According to r2SCAN, KVO3·H2O (Pna2_1) has a density of 2.60 g cm⁻³, an E_hull (compound itself excluded from the hull) of 13 meV/atom and an energy of cohesion of 4.66 eV atom⁻¹. According to r2SCAN, LuAl(BO3)2 (R-3) has a volume of 10 Å³ per atom. According to r2SCAN, Tl6AgBa14F46 (P-3) has a volume of 17 Å³ per atom. According to r2SCAN+rVV10, IrPdAs4 (P2_1/c) has a volume of 18 Å³ per atom. At the r2SCAN level, ZrFe4P12 (Im-3) shows a net magnetization of 0.0 Bohr magnetons per atom. At the PBEsol level, Sn3B2S6 (R-3m) shows a net magnetization of 0.0 Bohr magnetons per atom. According to r2SCAN, ordered Ca2Ge0.5Si0.5 (P4/mmm) has a volume of 31 Å³ per atom. According to r2SCAN+rVV10, the (001) surface plane of AgIn2AlSb2Te2 (P-4m2) has a surface energy σ of 0.3 J m-2. In the lab, SiO2 (amorphous, fused quartz) shows a density of 2200 kg/m³ (298 K). In the lab, SiO2 (phase not stated) shows a cohesive energy of 6.43 eV per atom (heats of formation). According to r2SCAN, SiO2 (I41/amd) has a density of 1.65 g cm⁻³, an E_hull (compound itself excluded from the hull) of 21 meV/atom and an energy of cohesion of 6.45 eV atom⁻¹. At the r2SCAN level, CsSc4Se6 (Pmm2) shows a formation energy from the elements of -1.9 eV atom⁻¹. According to HSE06, TeSe3 (P3_121) has a computed minimum vertical gap between the valence and conduction bands of 1.31 eV and a bandgap calculated with spin–orbit coupling (SOC) of 0.99 eV. According to r2SCAN, Cm3TaO7 (C222_1) has a formation energy from the elements of -3.5 eV atom⁻¹. According to the study of doping limits (r2SCAN, against HSE06's band edges), chalcopyrite CdGeAs2 (I-42d) has a Fermi-level limit for hole doping, measured upward from the top of the valence band of -0.31 eV and an n-type doping limit below the conduction band minimum of -0.61 eV. At the r2SCAN level, Ti4W8Au3 (I4mm) shows a density of 15.37 g cm⁻³, an E_hull (compound itself excluded from the hull) of 42 meV/atom, an energy of cohesion of 6.37 eV atom⁻¹ and a Fermi-level density of states of 0.55 per eV per atom. At the r2SCAN level, the (100) surface plane of barium monogermanide (BaGe) (P2_12_12_1) shows a surface energy σ of 0.5 J m-2. According to LDA, double perovskite Ba2LuNbO6 has a net magnetization of 0.0 Bohr magnetons per atom. At the HSE06 level, KGaGe4Se10 (I-4) shows a computed minimum vertical gap between the valence and conduction bands of 2.87 eV and a bandgap calculated with spin–orbit coupling (SOC) of 2.63 eV. According to r2SCAN, the (112) surface plane of ordered FeGa0.25Al0.75 (Pmmm) has a surface energy σ of 1.5 J m-2. At the r2SCAN level, ordered Co3Ge0.4Si0.6 (Immm) shows a shear modulus of elasticity of 93 GPa and an elastic modulus (E) of 243 GPa. According to r2SCAN, the (111) surface of Pb4TiO6 (Cc) has a surface energy σ of 0.2 J m-2. At the r2SCAN level, ordered Ge0.2Si0.8C (P2_1) shows a net magnetization of 0.0 Bohr magnetons per atom. According to r2SCAN+U, the (001) surface plane of Sr6LaCuNi4Te4O24 (P-1) (on: cation) has an energy of adsorption of CO at a metal or metalloid ion site of -1.49 eV. According to HSE06, lanthanum(III) tungstate (La2W3O12) (P-42_1m) has a computed band-gap energy of 6.0 eV. According to r2SCAN, Mg23ZnSb4As4N8 (Amm2) has a formation energy from the elements of -0.8 eV atom⁻¹. According to r2SCAN, Ti4MoB2HTe (I4/mcm) (face: (0 0 1)) has a proportion of the equilibrium crystal habit covered by {001} faces of 41 %. At the r2SCAN level, Zr2TiO6 (P321) shows a net magnetization of 0.0 Bohr magnetons per atom. According to r2SCAN, BOF (Pca21) has a net magnetization of 0.0 Bohr magnetons per atom. According to r2SCAN, the (010) surface plane of LiCrSiO4 (Pnma) has an ionisation energy of 5.4 eV. At the the study of doping limits (r2SCAN+rVV10, against HSE06's band edges) level, Zr4Se7S (P3m1) shows a Fermi-level limit for hole doping, measured upward from the top of the valence band of 0.26 eV and an n-type doping limit below the conduction band minimum of -0.81 eV. According to r2SCAN, the (011) surface plane of perovskite lanthanum rhodate has a surface energy σ of 1.7 J m-2. Measurements on BaFeO3 (R3m) find a volume of 13.08 Å³/atom (293 K, diffraction). According to r2SCAN, cubic BaFeO3 (Pm-3m) has a volume of 12 Å³ per atom. At the r2SCAN level, UNi4As2 (P4_2/mnm) shows a bulk modulus of 158 GPa.